Q: What does PBEsol give for RbKS3 in Cmc2_1 (-3% uniaxial strain along [001])?
A: The ε(0) is 7.2.

Q: What does PBE give for gray antimony (Sb) (-0.75% uniaxial strain along [0001])?
A: The unit-cell edge length a is 4.383 Å, the unit-cell edge length c is 11.40 Å, the density is 6.394 g/cm3, the mean nearest-neighbour distance is 2.955 Å, the d_min(Sb–first shell) is 2.955 Å and the maximum first-shell Sb–neighbour separation r_max is 2.955 Å.
Measurements on unstrained Sb (R-3m) find a = 4.31, c = 11.279 Å (powder, 298 K). Measurements on unstrained Sb (metallic, hexagonal, R-3m) find a density of 6.684 g/cm³.

Q: What does r²SCAN give for CsNiCl3-type cesium cadmium tribromide?
A: The average volume per atom is 35.3 Å3/atom.
Measurements on CsCdBr3 (P63mc) find a volume of 34.87 Å³/atom (293 K, diffraction).

Q: What does PET-OMAD-S (machine-learned potential) give for rock-salt germanium(II) telluride?
A: The average volume per atom is 25.7 Å3/atom.
In experiments on it, the volume is 26.81 Å³/atom (diffraction).

Q: What does rigid-ion Morse (force field) give for MnZnO2 in Cm (remark: doubtful: it relaxed to a cell whose proportions differ from the given one's by over 8%)?
A: The Voigt–Reuss–Hill shear modulus is 27.30 GPa, the E_Hill is 75.76 GPa, the ν_H is 0.388, the speed of sound (longitudinal, polycrystalline) is 5.466 km/s, the transverse sound velocity v_t of the polycrystalline aggregate is 2.342 km/s and the Debye temperature Θ_D from the average sound velocity is 337.7 K.

Q: What does PBE+SOC give for W3GeSi5 in Fmm2?
A: The calculated energy gap is 0.00 eV.

Task: estimate the PBEsol result for TmLi2In in Fm-3m (on the lattice of TmAu2In).
Answer: C12 23.17 GPa, C44 33.00 GPa, maximum site-projected spin moment 1.354 Bohr magnetons, ν_H 0.207, speed of sound (longitudinal, polycrystalline) 3.301 km/s and transverse sound velocity v_t of the polycrystalline aggregate 2.006 km/s

Q: What does rev-vdW-DF2 give for TaNbP2 in Imm2 (+3% biaxial strain in the (001) plane) (remark: without LO-TO splitting)?
A: The ω_max(Γ) is 387 cm-1.

Task: estimate the LAK result for Hf2Zr3O10 in R-3m.
Answer: calculated direct band gap 4.270 eV

Q: What does PBE give for HfTiO4 in P2/c?
A: The unit-cell edge length a is 4.785 Å, the lattice parameter b is 5.621 Å, the unit-cell edge length c is 5.082 Å, the density is 7.061 g/cm3, the mean nearest-neighbour distance is 1.941 Å and the conventional-cell β is 92.45 deg.
Measurements on HfTiO4 (Pbcn) find a density of 7.21 g/cm³.

Q: What does PBE give for hexagonal chromium disilicide (+2.4% uniaxial strain along [0001])?
A: The average volume per atom is 12.0 Å3/atom.
Experiment gives unstrained CrSi2 (P6422) a volume of 12.02 Å³/atom (diffraction).

Q: What does PET-OMat-S (machine-learned potential) give for GaAl6As5Sb2 in R3m (+1.6% biaxial strain in the (0001) plane, other dimensions held)?
A: The strain energy per atom is 5.499 meV/atom and the mean in-plane stress σ_∥ (positive = tensile) is 2.108 GPa.

Q: What does PBEsol give for Ga3P2As in P3m1 (+4.5% shear strain between [11-20] and [0001])?
A: The CBM effective mass is 0.17 m_0.

Q: What does PBEsol give for ScBN2 in P3m1 (remark: doubtful)?
A: The CBM effective mass is 0.94 m_0.

Task: estimate the revTPSS result for CuAu-I ordered InGaAs2 (at 1.5 GPa).
Answer: average volume per atom 25.0 Å3/atom

Q: What does LDA give for diniobium pentoxide in I4/mmm?
A: The calculated energy gap is 0.96 eV.
Experimentally, Nb2O5 (amorphous) has a band gap of 3.4 eV.

Task: estimate the PBE result for TiTaAl6 in C2/m.
Answer: average volume per atom 15.9 Å3/atom

Q: What does PBE give for Pt3Cd3Ga2 in Pmm2?
A: The DOS near E_F (about ±0.2 eV) is 0.322 states/eV per atom.

Task: estimate the GLLB-SC result for Li2Sr6SbAsO12 in R-3.
Answer: calculated energy gap 6.18 eV

Q: What does r2SCAN+D3(BJ) give for carborundum in P-6m2?
A: The DOS near E_F (about ±0.2 eV) is 0.262 states/eV per atom, the average Fermi velocity is 11.45 10⁵ m/s and the E − E(P63mc, form 1) is 1452 meV/atom.

Q: What does PET-MAD-S 1.6 (machine-learned potential) give for TaVN2 in P-6m2 (+2.4% biaxial strain in the (10-10) plane)?
A: The strain energy per atom is 24.67 meV/atom and the mean in-plane stress σ_∥ (positive = tensile) is 16.65 GPa.

Task: estimate the MACE-MPA-0 (machine-learned potential) result for Zn2SSe in P3m1 (-1% biaxial strain in the (0001) plane).
Answer: average volume per atom 21.6 Å3/atom

Q: What does PBEsol give for In2Ga2AlAs5 in Cm (+1% uniaxial strain along [001])?
A: The strain energy per atom is 0.462 meV/atom and the axial stress under uniaxial loading (tensile positive) is 0.639 GPa.

Task: estimate the PET-OMat-S (machine-learned potential) result for Sn5Si6 in C2/c (at 2 GPa).
Answer: average volume per atom 21.6 Å3/atom